Task: estimate the GGA-PBEsol result for zinc-blende AlAs [F-43m] (on the lattice of GaAs) (remark: without LO-TO splitting).
Answer: highest Γ-point phonon frequency 357 cm^-1
Experiment gives unstrained AlAs (zinc blende, F-43m) a highest zone-centre phonon of 363 cm⁻¹ (Raman).

Q: What does HSE give for Sn4S6SeTe [P3m1]?
A: The calculated band-gap energy is 0.00 eV.

Q: What does GGA-PBEsol give for CuAg [P3m1] (-0.75% biaxial strain in the (11-20) plane)?
A: The volume is 14.2 A^3/atom.

Q: What does GGA-PBEsol give for NbWSi4 [P21/m] (-1.2% biaxial strain in the (001) plane)?
A: The cell length a is 4.543 Å, the unit cell dimension b is 4.514 Å, the lattice parameter c is 7.962 Å, the density ρ is 7.914 g cm⁻³, the mean nearest-neighbour distance is 2.608 Å and the minimum first-shell coordination distance d_min of W is 2.609 Å.